First-principles data

formula  symmetry  case  measured  theory  volume [Å³/atom]
Zr3V  Fm-3m  -  -  PBEsol  19.9
β-SrBr2  Fm-3m  -  SrBr2 (P4/n): volume 32.22 Å³/atom (diffraction)  PBEsol  32.6
RbO3I  R3m  -  RbO3I (Pm-3m): volume 18.47 Å³/atom (diffraction)  revPBE+D3(BJ)  19.4
half-Heusler LiAlSi  -  under biaxial strain of +1% in the (110) plane  unstrained LiAlSi (F-43m): volume 17.38 Å³/atom (diffraction)  PBEsol+D3(BJ)  16.8